First-principles data

compound; space group; case; measured; functional; remark; volume [Å³ per atom]
Al₃PtWTi; Amm2, no. 38; uniaxial strain ∥ [010]: -2%; -; r²SCAN; -; 15.0
Mg₃Te₂Se; Immm, no. 71; -; -; r²SCAN; -; 24.4
Cd₅ZnNi₄Pd₂; I4/mmm, no. 139; -; -; HSE; -; 15.1
BiSBr (bismuth sulfobromide); P2₁/m, no. 11; under biaxial strain of +0.8% in the (100) plane; unstrained BiSBr (Pnma): volume = 26.00 Å³/atom (diffraction); MACE-MPA-0+D3(BJ) (machine-learned potential); -; 30.6
V₂ZrHfSi₂; I4mm, no. 107; -; -; HSE; -; 16.0
Ga₂InP₃; I-4m2, no. 119; under biaxial strain of +3% in the (001) plane; -; GFN1-xTB (tight binding); -; 24.0
Zn₃Rh₂La; P6/mmm, no. 191; -; -; r²SCAN; -; 17.5
Na₂K₄AsP; P-6m2, no. 187; -; -; r2SCAN0; -; 31.0
TaBe₂; P6/mmm, no. 191; -; -; r²SCAN; -; 11.4
Ru₇Ti; Fmm2, no. 42; -; -; r²SCAN; -; 13.7
VIr3; Pm-3m; -; volume = 13.85 Å³/atom (diffraction); MS-B86bl; -; 13.6
HfNb; Fd-3m; -; -; r²SCAN; -; 19.9
SnCdNa₂Te₄; I-4, no. 82; -; -; MACE-MPA-0 (machine-learned potential); -; 39.4
AlHf₂; Amm2, no. 38; -; -; HISS; -; 20.4
AlSc2In3N6; P3m1; -; -; GGA-PBEsol; -; 11.4
SnSi2; I41/amd; -; -; r²SCAN; -; 24.6
CuC₂N₂O₂; P-1, no. 2; -; -; HSE06+D3(BJ); not the ground state; 12.9
NbHfSiN; R3m, no. 160; -; -; r²SCAN; -; 14.5
ZrSiC2; P3m1; -1.2% biaxial strain in the (0001) plane; -; GGA-PBEsol; -; 13.0
kesterite CZTSe; -; under biaxial strain of +2% in the (001) plane; unstrained Cu2ZnSnSe4 (I-42m): volume = 22.93 Å³/atom (diffraction); r²SCAN; -; 23.4
ZnSnP2; P-4m2; -0.8% biaxial strain in the (001) plane; -; PET-MAD-S 1.6 (machine-learned potential); -; 22.5
LuCo2Ge2; I4/mmm; -; -; HSE; -; 15.0
Sc₃GeS₂; P-3m1, no. 164; -; -; r²SCAN; -; 18.9
Lu₂S₃ (lutetium sulfide); R-3, no. 148; -; -; WC; -; 23.9
ZnCoEr; Imma, no. 74; -; -; GGA-PBEsol; -; 15.7
TiSn₂S₃Se₃; P3m1, no. 156; under 2 GPa pressure; -; rVV10; -; 22.8
La5YAu4Ga2; I4mm; -; -; HSEsol; -; 25.5
FeBaO₃; Pm-3m, no. 221; under biaxial strain of -1.5% in the (001) plane; unstrained FeBaO3 (R3m): volume = 13.08 Å³/atom (293 K, diffraction); HSE; -; 12.0
KRbAg2O4; Amm2; -; -; CHGNet 0.3.0 (machine-learned potential); -; 20.9
B2 AlIr; Pm-3m, no. 221; under biaxial strain of +0.75% in the (110) plane; -; M06-SX; -; 13.4
NiCuP; F-43m, no. 216; -; -; LAK; -; 13.1
CaIn4Bi2; C2/m; -; -; r²SCAN; -; 28.6